First-principles data

We ran r²SCAN on C2I4O2Pt2 (C2/c) (-1.5% biaxial strain in the (001) plane) and found that its computed minimum direct band gap is 1.890 eV.
When zinc orthosilicate (I4/mmm) is calculated with r²SCAN, the computed minimum direct band gap is 3.072 eV. In experiments on Zn2SiO4 (willemite, R-3), the band gap is 5.4 eV.
We ran evGW0@r²SCAN on ZnIn2GeO6 (R3) (-0.8% uniaxial strain along [0001]) and found that its computed minimum direct band gap is 3.684 eV.
When GaBr2I (C2/m) (on the lattice of ScBr2I) is calculated with HSE06+D3, the computed minimum direct band gap is 2.875 eV, the isotropic shear modulus μ (Hill approximation) is 4.91 GPa, the modulus of elasticity (Hill average) is 12.35 GPa and the polycrystalline Poisson's ratio ν (Hill average) is 0.258.
We ran HSE06+D3 on indium selenochloride (P3m1) and found that its computed minimum direct band gap is 2.621 eV.
We ran MGGAC on diarsenic trisulfide (P-1) and found that its computed minimum direct band gap is 2.887 eV. As measured, As2S3 (phase not stated) has a smallest direct gap of 2.9 eV (single crystal, 10 K, strong direct-transition edge, optical absorption).
When Be3CdMg3S7 (R3m) is calculated with HSE, the computed minimum direct band gap is 3.348 eV.
When C10H12N2O8S2 (P-1) (+1% biaxial strain in the (001) plane) is calculated with HSE06+D3, the computed minimum direct band gap is 5.191 eV.
We ran GGA-PBEsol on magnesium dicarbide (P42/mnm) (+0.75% biaxial strain in the (110) plane) and found that its computed minimum direct band gap is 2.777 eV.
When ε-FeSi (P213) (-1.5% uniaxial strain along [110]) is calculated with HSE, the computed minimum direct band gap is 1.512 eV, the strain energy Es is 3.578 meV/atom and the tension-positive uniaxial stress is -7.182 GPa. Measurements on unstrained FeSi (cubic FeSi (B20), P213) find a smallest direct gap of 0.07 eV (single crystal, 7 K, spectroscopic ellipsometry).
We ran rVV10 on C12H4P2Se2 (P-1) and found that its computed minimum direct band gap is 0.588 eV.
When InZnI3 (C2/m) is calculated with evGW0@r²SCAN, the computed minimum direct band gap is 4.421 eV and the median optical excitation energy is 7.223 eV.
We ran DFT-LDA on AlPb2NbO6 (Amm2) and found that its computed minimum direct band gap is 1.655 eV.
We ran GGA-PBEsol on HfGeN2O (Cc) (-1.5% biaxial strain in the (001) plane, other dimensions held) and found that its computed minimum direct band gap is 3.508 eV.
We ran HSE06+D3 on LiYO2 (P4/nmm) and found that its computed minimum direct band gap is 2.937 eV and its median optical excitation energy is 10.96 eV.
We ran r²SCAN0 on CsLaCdCl6 (P312) and found that its computed minimum direct band gap is 6.657 eV.
When Ag3Zn6Ga2BO12 (I222) is calculated with r²SCAN, the computed minimum direct band gap is 0.482 eV.
We ran rVV10 on C24H15F6O8NS8 (P-1) and found that its computed minimum direct band gap is 0.341 eV.
When Rb2InBiCl6 (R3) (on the lattice of K2InBiCl6) is calculated with r²SCAN, the computed minimum direct band gap is 1.966 eV.
When CaSbO3 (C2/m) (on the lattice of SrSbO3) is calculated with mTASK, the computed minimum direct band gap is 2.612 eV.
We ran SCAN0 on Rb2CaMgSb2 (P-4m2) (-0.5% uniaxial strain along [001]) and found that its computed minimum direct band gap is 2.714 eV, its strain energy Es is 0.097 meV/atom and its tension-positive uniaxial stress is -0.127 GPa.
We ran DD-RSH-CAM on K2TlPO4 (Imm2) (-1.5% biaxial strain in the (001) plane) and found that its computed minimum direct band gap is 6.679 eV.
We ran HSE06+D3(BJ) on C4H8N10O8 (P-1) (at 3 GPa) and found that its computed minimum direct band gap is 3.769 eV and its harmonic average of the effective mass of holes over crystal directions is 3.641 m_0.
When Ag2HgGeSe4 (Pmn21) is calculated with r²SCAN (remark: doubtful: the gap is so narrow that the bands may be crossed or inverted), the computed minimum direct band gap is 0.029 eV.
When C2H12Ga2N2 (P21/c) is calculated with B3PW91, the computed minimum direct band gap is 6.483 eV.
When tristrontium dinitride (C2/m) is calculated with HSE, the computed minimum direct band gap is 1.633 eV.
When SrLa2SnO6 (R3) (+2% biaxial strain in the (0001) plane) is calculated with GW (G₀W₀@r²SCAN), the computed minimum direct band gap is 5.411 eV.
When NaBaHgBi (F-43m) (+1% biaxial strain in the (111) plane) is calculated with vdW-DF-C09, the computed minimum direct band gap is 0.632 eV.
When SnGeSeTe (R3m) (+2% uniaxial strain along [0001]) is calculated with optB86b-vdW, the computed minimum direct band gap is 0.409 eV.
We ran CAM-B3LYP on PbBiPO6 (P312) (on the lattice of BaBiPO6) and found that its computed minimum direct band gap is 5.827 eV.
When Li2MgSi (F-43m) is calculated with PBEsol0, the computed minimum direct band gap is 3.273 eV.
We ran M11 on Sr2TaNO3 (Immm) (at 4 GPa) and found that its computed minimum direct band gap is 7.046 eV.